compound; symmetry; case; method; computed bandgap energy [eV]; experiment
GaSCl; R3m; -; DFT-HSE06; 3.92; -
BiAlO3; I4/m; -; DFT-HSE06; 3.11; -
AgNaO16P6; P1; -; DFT-HSE06; 4.80; -
Ag23HgO32P7Pb; P1; -; r2SCANh; 1.16; -
Sc2O2(SeO3); P21/c; -; DD-r2SCANH with spin-orbit coupling; 7.05; -
B5GeSi; C2; -; DD-RSH-CAM with spin-orbit coupling; 1.98; -
KLi2VS4; I-42m; -; DFT-HSE06; 2.33; -
FO4STl; C2/c; -; DFT-HSE06; 3.61; -
Cd2TeS; R3m; start: r²SCAN; GW (G₀W₀@r2SCAN); 1.16; -
La3Y5O12; Pm; -; DFT-HSE06; 6.36; -
OTi3; P312; -; DFT-r2SCAN; 0.00; -
CsH2RbSSe; P2_1/m; -; DFT-HSE06; 3.90; -
NaLiCaI4; P4122; -; DFT-HSE06; 5.02; -
O5Rb2Ti2; C2/m; -; DFT-HSE06; 5.15; -
BeMgSe2; Pna2_1; -; DFT-HSE06; 4.17; -
CaCuP; P6_3/mmc; start: HSE06; GW (G₀W₀@HSE06); 0.48; CaCuP (hexagonal, planar Cu-P sheets, P63/mmc): band gap 0.9 eV (film, optical transmission and reflection)
HfNb2C3; P-3m1; -; DFT-r2SCAN; 0.00; -
In3GaO6; Pnma; -; DFT-HSE06; 2.80; -
Au2F8Sr; P2/c; -; DFT-HSE06; 4.38; -
Na2Nb3O6; P63/mcm; -; SCAN; 0.00; -
LaNaSe2; C2/m; -; r2SCAN+rVV10; 2.04; -
SnTe; R-3; -; DFT-HSE06; 0.68; SnTe (NaCl type, Fm-3m): band gap 0.18 eV (at L)
Cu4NiZn; Pmma; -; DFT-r2SCAN; 0.00; -
K3La2V3O12; C2/c; -; evGW0; 6.79; -
valentinite (O3Sb2); -; -; DFT-HSE06; 3.19; optical gap 3.32 eV (taking the transition as direct, at an unstated temperature, by diffuse reflectance, on a powder)
BiIO12Zn6; R-3; -; DFT-HSE06; 2.56; -
AlSb3Ti5; Pnma; -; DFT-r2SCAN; 0.00; -
AuLiPb2Pt4Sc2Sn3Zr3; I-4m2; -; HSE06 with spin-orbit coupling; 0.82; -
EuGe15SiTe31; P1; -; DFT-HSE06; 0.74; -
O4Sr5; C2/m; -; r2SCAN+rVV10; 0.00; -
AgCu4I5; I-4; -; DFT-HSE06; 2.54; -
AgGaAl2S5; P21; -; DFT-HSE06; 2.81; -